Computed values

HSE predicts that Cd4BeSeTe4 [Imm2, orthorhombic] has a formation energy of -0.6 eV per atom.
r²SCAN predicts that MgZnHf4In6 [C2/m] has a formation energy of -0.2 eV per atom.
LDA+SOC gives SnGeSb2Se5 [R3m, rhombohedral] (remark: doubtful: it includes the strain energy of another functional's geometry) a formation energy of -0.2 eV per atom.
optB88-vdW predicts that ZrScY [I4mm, tetragonal] has a formation energy of 0.1 eV per atom.
vdW-DF-cx predicts that PtBaTe6 [P-1, triclinic] (remark: doubtful: it includes the strain energy of another functional's geometry) has a formation energy of -0.3 eV per atom.
GGA-PBEsol predicts that RhRu2 [P-6m2, hexagonal] has a formation energy of 0.0 eV per atom.
r²SCAN predicts that FePt (iron platinum) [Amm2, orthorhombic] has a formation energy of -0.2 eV per atom. Measurements on FePt (P4/mmm) find a formation enthalpy of -45.9 kJ/mol (give or take 0.02).
PET-OMat-S (machine-learned potential) gives ZnAuBa4 [P4/mmm, tetragonal] a formation energy of -0.3 eV per atom.
HSE predicts that Ge2TeS2 [Cc] has a formation energy of -0.2 eV per atom.
rev-vdW-DF2 predicts that BSe [P63/mmc] has a formation energy of 1.0 eV per atom.
DFT-LDA predicts that TiCo2Si2 [I4/mmm, tetragonal] has a formation energy of -0.7 eV per atom.
GGA-PBEsol predicts that Pt4BaO8 [R-3m, rhombohedral] has a formation energy of -0.8 eV per atom.